Q: What does PBEsol+D3 give for InGaS2 (R3m)?
A: The average volume per atom is 22.7 Å^3/atom.

Q: What does PBE+D3 give for Al2Ga2AsPSb2 (Pm)?
A: The average volume per atom is 25.7 Å^3/atom.

Q: What does LDA give for boron nitride (F-43m)?
A: The average volume per atom is 5.8 Å^3/atom.
As measured, BN (F-43m) has a volume of 5.91 Å³/atom (diffraction).

Q: What does LDA give for ZrSn2S6 (C2/m)?
A: The average volume per atom is 21.4 Å^3/atom.